Calculated properties

PBEsol gives YGaAl3N5 in Imm2, orthorhombic ((100) in-plane biaxial strain of +0.5%) a static permittivity of 10.8.

r2SCAN predicts that Mg2V2O7 in C2/m, monoclinic (remark: doubtful: two programs disagree under PBEsol) has a static permittivity of 40.5. Measurements on Mg2V2O7 (P-1) find a static permittivity of 10.5 (polycrystal, microwave dielectric measurement).